trigonal Rb₂PbF₆ in P3̄m1 | DFT (r2SCAN) | E_form: -2.6 eV per atom
tetragonal Ge₂C in P4₂/ncm | DD-r²SCANH with spin-orbit coupling | DD-r²SCANH E_g(min. direct) − E_g(fundamental): 0.00 eV
monoclinic Pb₂(SO₄)F₂ in C2/c | DFT (r2SCAN) | cell volume per atom: 14 Å³ per atom [experiment: volume = 14.53 Å³/atom (diffraction)]
RbNbMoO6 in Cc | r²SCAN, of the electrons alone, at long wavelengths | refractive index n: 2.099 | linear birefringence: 0.125